Crystal & Space group & Case & Functional & Calculated band gap [eV] & expt. \\
\hline
SrCaSn2O6 & P4/mmm & - & LAK & 3.4 & - \\
Hg1 Mg4 Te5 & I$\bar{4}$ & - & HSE06@PBE & 2.4 & - \\
ZrN & P63/mmc & -0.8% biaxial strain in the (0001) plane & DFT (r2SCAN) & 0.0 & unstrained ZrN (phase not stated): band gap = 0 eV (metallic, no gap) \\
Nb2 O6 Sn1 & P$\bar{3}$m1 & - & DFT (LDA) & 1.1 & Nb2 O6 Sn1 (C2/c): optical gap = 2.33 eV (roughly, with about 2.45 eV in most powders from a flux, at an unstated temperature, by diffuse reflectance) \\
As6 Nb5 & P6$_{3}$/mcm & - & DFT (PBEsol) & 0.0 & - \\
Al1 N1 & P6$_{3}$/mmc & - & hybrid DFT (HSE06) & 3.0 & Al1 N1 (wurtzite, P63mc): band gap = 6.2 eV (300 K, direct) \\
Al1 F4 K1 & Cmmm & - & HSE06@PBE & 9.0 & - \\
β-Lu$_{2}$Si$_{2}$O$_{7}$ & - & - & HSE06@PBE & 6.6 & optical gap = 7.15 eV (10 K, exciton peak in synchrotron VUV luminescence excitation) \\
α-cristobalite SiO$_{2}$ & P4$_{1}$2$_{1}$2 & under biaxial strain of +2% in the (100) plane & HSE06@PBE & 7.3 & unstrained SiO2 (quartz, P3121): band gap = 9.0 eV (approximate) \\
Nb3WO8 & Cmmm & at 12 GPa & DFT (r2SCAN) & 0.0 & - \\
Li3As & Fm-3m & - & GW (G0W0@LDA) & 1.9 & - \\
Cl2 O2 W1 & Pmc2$_{1}$ & [100] axis strained uniaxially by -1% & PBE0@PBE & 3.9 & unstrained Cl2 O2 W1 (Cc): band gap = 2.8 eV (UV-vis diffuse reflectance) \\
Cd2 Mg1 S1 Te2 & Imm2 & - & DFT (PBE) & 0.9 & - \\
Ca1 O6 Sr1 Ti2 & I$\bar{4}$2m & at a pressure of 6 GPa & SCAN & 2.8 & - \\
Mo1 Se6 W2 & - & two-dimensional crystal & DFT (LDA) & 1.6 & - \\
S2 V1 & - & two-dimensional crystal, in the SnS$_{2}$ lattice & DFT (PBEsol) & 0.0 & - \\